Simulation summary

[HSE06, on r²SCAN's cells] TlSe-type thallium indium disulfide (I4/mcm, #140): HSE06 bandgap shift ΔE_g for +1% in-plane strain = 21 meV
[r²SCAN+U] orthorhombic Co4O(PO4)2Cl (Pmn2_1, #31): formation energy = -1.76 eV per atom
[PET-OMat corrected by r²SCAN, by classical dynamics] tetragonal samarium actinium vanadium oxide (Sm2AcV3O12) (I4_1/amd, #141), temperature: 1200: mean α_L (300–1200 K) from MD with a DFT-corrected interatomic potential = 6.1 ppm/°C
[r2SCAN] rhombohedral yttrium iron silicide (Y2Fe11Si6) (R-3m, #166): magnetic moment = 0.00 Bohr magnetons per atom
[r2SCAN] cubic sodium thallium chromium fluoride (NaTl2CrF6) (Fm-3m, #225): largest local moment = 2.40 μ_B, μ_0M_s = 0.23 T, energy of the lowest non-ferromagnetic order relative to the ferromagnetic state = 0.0 meV per magnetic atom
[LAK] monoclinic magnesium zinc phosphide (Mg2ZnP2) (P2/m, #10): calculated minimum vertical gap between the valence and conduction bands = 1.68 eV
[rev-vdW-DF2] rhombohedral thallium lutetium selenide (TlLuSe2) (R-3m, #166): average volume per atom = 27.7 Å³/atom
[r2SCAN] orthorhombic intermetallic MgAgGa (Pnma, #62): shear modulus = 26.8 GPa, elastic modulus (E) = 71 GPa
[r2SCAN] half-Heusler TmPtBi: theoretical density = 13.02 g/cm3, energy above the convex hull of competing phases = -184 meV/atom, total DOS at the Fermi energy = 0.02 per eV per atom
[r²SCAN+rVV10] tetragonal europium oxyiodide (EuOI) (P4/nmm, #129): bulk modulus B = 33 GPa
[r2SCAN] tetragonal hafnium copper silicide (HfCu2Si2) (I4/mmm, #139): magnetic moment = 0.00 Bohr magnetons per atom
[PBEsol+DMFT at 600 K] orthorhombic Sr7V2H2O9 (Immm, #71), double counting: following, kelvin: 600: percentage of magnetic-ion-derived states at the poorer edge of the DMFT gap E_g, reported as 0 if E_g is zero or set by a wide band = 0.0 %
[r²SCAN+U] perovskite calcium ferrate(IV) (Pnma, #62): theoretical density = 4.46 g/cm3, energy above the convex hull of competing phases = -22 meV/atom, total DOS at the Fermi energy = 0.12 per eV per atom
[r²SCAN+rVV10] orthorhombic cadmium thorium selenide (Cd2ThSe4) (Cccm, #66): shear modulus = 27.3 GPa, elastic modulus (E) = 71.9 GPa
[r2SCAN] orthorhombic vanadium osmium phosphide (VOsP) (Pnma, #62): formation energy = -0.63 eV per atom
[r²SCANh] monoclinic lutetium cadmium tantalum oxide (LuCd2TaO6) (C2/m, #12): formation energy = -2.58 eV per atom
[PBE] PrIr2B2 (Fddd): average volume per atom = 15.3 Å³/atom
[rev-vdW-DF2] orthorhombic lead(II) oxide (PbO) (Cmcm, #63): average volume per atom = 23.6 Å³/atom; vs measured: PbO (P4/nmm): volume 19.84 Å³/atom (diffraction)
[r²SCAN+rVV10] orthorhombic cesium strontium fluoride (CsSrF3) (Pnma, #62): formation energy = -3.72 eV per atom
[r2SCAN] trigonal titanium sulfide (Ti5S8) (P-3m1, #164), no spin: formation energy = -1.60 eV per atom
[r²SCAN+rVV10] tetragonal cesium potassium bismuth chloride (Cs2KBiCl6) (P4_2/m, #84): formation energy = -1.96 eV per atom
[HSE06] cubic barium lanthanum protactinium oxide (Ba2LaPaO6) (Fm-3m, #225): average volume per atom = 18.4 Å³/atom
[r²SCAN linear response] monoclinic RbPbBiFe2S6 (C2/m, #12): width of the magnon spectrum calculated by linear response = 152 meV, linear-response Curie–Weiss temperature Θ_CW = -1205 K, spin-wave velocity v_sw from linear-response theory = 62.4 km s⁻¹
[r²SCAN+U] orthorhombic nickel(III) phosphate (NiPO4) (Cmcm, #63): theoretical density = 4.03 g/cm3, total DOS at the Fermi energy = 0.39 per eV per atom
[r2SCAN] tetragonal barium beryllium arsenide (BaBe2As2) (I4/mcm, #140): theoretical density = 4.28 g/cm3, energy above the convex hull of competing phases = 58 meV/atom, atomization energy per atom = 3.80 eV per atom
[PBE] orthorhombic lanthanum borate (LaBO3) (Pnma, #62): theoretical density = 5.03 g/cm3, energy above the convex hull of competing phases = 58 meV/atom, atomization energy per atom = 7.00 eV per atom; vs measured: LaBO3 (high-temperature monoclinic, P21/m): density 5.12 g/cm³ (X-ray density)
[r2SCAN] Tl2CaO4 (Cmcm): magnetic moment = 0.00 Bohr magnetons per atom
[r2SCAN] orthorhombic barium yttrium iron oxide (BaYFe2O5) (Pmma, #51): average volume per atom = 12.8 Å³/atom; vs measured: volume 12.97 Å³/atom (diffraction)
[r²SCAN+rVV10] trigonal Na2TeBr6 (P-31m, #162): magnetic moment = 0.00 Bohr magnetons per atom
[r²SCAN+rVV10] trigonal La2PI2 (P-3m1, #164): magnetic moment = 0.00 Bohr magnetons per atom
[r2SCAN] Heusler Fe2VAl: theoretical density = 6.96 g/cm3, atomization energy per atom = 4.66 eV per atom
[PBEsol, on the structure from r²SCAN+D4] triclinic Si6I7Br7 (P1, #1): ε_∞ (PBEsol) = 3.83